First-principles data

* Mn2SeTe (Pmmn), +1% biaxial strain in the (001) plane: HSE06 (remark: not the ground state) net magnetization 2.50 μB/atom
* Cr-Au compound Cr₃Au (Pm3̄n), on the lattice of V3Au: r²SCAN net magnetization 0.78 μB/atom
* Co-Pt-In compound CoPt₆In (P4/mmm): r²SCAN (remark: not the ground state) net magnetization 0.42 μB/atom
* Fe-Pt-Ni compound Fe₄Pt₃Ni (Pmmm): PBEsol net magnetization 1.61 μB/atom
* CuNb₆AsP (P6̄), +2.4% biaxial strain in the (0001) plane, other dimensions held: r²SCAN computed band-gap energy 0.00 eV
* Ir-Pt compound Ir₅Pt₃ (I4̄m2): PBEsol volume per atom 14.4 Å^3/atom
* TaMo3S5Te3 (Pm): rev-vdW-DF2 formation energy from the elements -0.75 eV/atom
* Sr4TiGeO8 (Cmmm): rigid-ion Morse (force field) lowest optical-branch frequency at the BZ center (negative for an imaginary mode) 113.3 cm-1
* Lu2OS2 (P21/c): PBEsol volume per atom 17.7 Å^3/atom
* Cs₂GeClBr₃ (Immm): HSE06 formation energy from the elements -1.47 eV/atom
* BiFe₂SbO₈ (Immm): PBEsol+U net magnetization 0.00 μB/atom
* Ge₂CdO₂I₂ (C2/m): rVV10 electron band mass 0.45 mₑ
* iron trihydride (Pm3̄m): WC volume per atom 4.4 Å^3/atom
* Ir₂Fe₂TiZrSi₂ (P4̄m2): PBEsol volume per atom 13.3 Å^3/atom
* MoCsTeO₆ (P312): SOGGA density of states N(E) averaged over approximately EF ± 0.2 eV 0.182 states/eV per atom
* CIAs (Pmmn): PET-OMat-S+D3(BJ) (machine-learned potential) (remark: without LO-TO splitting) ω_max(Γ) 1228 cm-1
* cadmium metasilicate (P2₁/c), +1% uniaxial strain along [010]: PBEsol strain energy Es 0.621 meV per atom, applied uniaxial stress (σ > 0 for tension) 1.573 GPa
* Rh2AgGe (P4/mmm), P4/mmm order with 67% unlike pairs: HISS+SOC density of states N(E) averaged over approximately EF ± 0.4 eV 0.361 states/eV per atom
* calcium lead copper oxide CaPbCu₄O₆ (Pmm2): r²SCAN (remark: doubtful: it includes the strain energy of another functional's geometry) formation energy from the elements -1.19 eV/atom
* K2GeF6 (P-3m1), +1.2% biaxial strain in the (0001) plane: MACE-MPA-0 (machine-learned potential) volume per atom 15.5 Å^3/atom [observed: unstrained K2GeF6 (P-3m1): volume 14.13 Å³/atom (diffraction)]
* Sr₄Ba₂N₃H₃ (C2/m), +0.5% biaxial strain in the (010) plane: r²SCAN computed band-gap energy 2.03 eV
* Ti-Mo compound Ti₃Mo₄ (I4/mmm), at 2.5 GPa: r²SCAN length of lattice vector a 3.129 Å, c lattice constant 22.52 Å, mass per unit volume 7.941 g/cm³, nearest-neighbor distance averaged over all atoms 2.693 Å, shortest Mo–X distance (X in the first shell) 2.667 Å, maximum first-shell bond length around molybdenum 3.297 Å
* magnesium vanadium oxide MgVO₃ (Cmcm): LDA+U maximum local spin moment 1.050 Bohr magnetons
* cesium copper selenide CsCuSe (P6₃/mmc): PET-MAD-S 1.6 (machine-learned potential) (remark: without LO-TO splitting) ω_max(Γ) 175 cm-1